Calculations on CdZr₃N (space group Pmmm, orthorhombic) with MACE-MPA-0 (machine-learned potential) yield a V/N of 18.8 Å^3/atom.

With DFT-LDA, we obtain for B2NP (space group P-4m2) a V/N of 8.4 Å^3/atom.

With r2SCAN+rVV10, we obtain for LiAu2Sn (space group Fm-3m) a V/N of 17.8 Å^3/atom.

Calculations on RbIn₄I₅ (space group I4/m, tetragonal) (under biaxial strain of +2.25% in the (001) plane) with HSE06 hybrid DFT yield a V/N of 47.0 Å^3/atom.

With r2SCAN meta-GGA, we obtain for In₄As₂NP (space group Cm, monoclinic) (under 2 GPa pressure) a V/N of 23.5 Å^3/atom.

With r2SCAN meta-GGA, we obtain for MgZn₃S₃Se (space group Amm2, orthorhombic) a V/N of 21.1 Å^3/atom.

With r2SCAN meta-GGA, we obtain for CaMg2ZnBi2N6 (space group P1) a V/N of 15.1 Å^3/atom.

With HSE06 hybrid DFT, we obtain for IrAg₂CuAl₄ (space group P3m1, trigonal) a V/N of 15.8 Å^3/atom.

Calculations on VPd₇ (space group I4/mmm, tetragonal) (+2% axial strain in the [110] direction) with PET-OMAD-S (machine-learned potential) yield a V/N of 14.4 Å^3/atom.

Calculations on Ag₂InGaSe₄ (space group I4̄, tetragonal) with PBE0 yield a V/N of 26.6 Å^3/atom.

Calculations on HgSnSe (space group P3m1, trigonal) with r2SCAN meta-GGA yield a V/N of 29.0 Å^3/atom.

With DFT (PBEsol), we obtain for BaSr₃O₈ (space group Immm, orthorhombic) a V/N of 14.3 Å^3/atom.

Experimentally, NaS (R-3m) has a volume of 26.23 Å³/atom (diffraction). Calculations on NaS (space group P1̄, triclinic) with AM05 yield a V/N of 25.3 Å^3/atom.

With TM, we obtain for Sr4Sb2O (space group I4mm) (+1.2% biaxial strain in the (001) plane) a V/N of 30.8 Å^3/atom.

Calculations on MgPb₂SSe₂ (space group Cmc2₁, orthorhombic) with DFT (PBEsol) yield a V/N of 26.4 Å^3/atom.

With PET-OMat-S (machine-learned potential), we obtain for RbKCaSnO₄ (space group P2/m, monoclinic) (under biaxial strain of +1.5% in the (001) plane) a V/N of 16.3 Å^3/atom.

With r2SCAN meta-GGA, we obtain for Mo3W5 (space group Cmmm) a V/N of 15.8 Å^3/atom.

Calculations on ZrMoN (space group P4/nmm, tetragonal) (under 8 GPa pressure) with HSE06 hybrid DFT yield a V/N of 12.9 Å^3/atom.

With DFT (PBEsol), we obtain for Pb2HgS2Se (space group P-3m1) a V/N of 24.6 Å^3/atom.

Calculations on Ta₃ZrC₄ (space group Pmmm, orthorhombic) with DFT (PBEsol) yield a V/N of 11.3 Å^3/atom.

Calculations on Y₄Te₅Se₃ (space group Fmm2, orthorhombic) with optPBE-vdW yield a V/N of 27.3 Å^3/atom.

With r2SCAN+rVV10, we obtain for BeCd₂O₃ (space group Imm2, orthorhombic) a V/N of 12.2 Å^3/atom.

With PET-OMat-S (machine-learned potential), we obtain for Al₅N₄P (space group Imm2, orthorhombic) a V/N of 12.1 Å^3/atom.

Calculations on NbGe₂ (space group I4/mmm, tetragonal) with DFT-LDA yield a V/N of 15.6 Å^3/atom.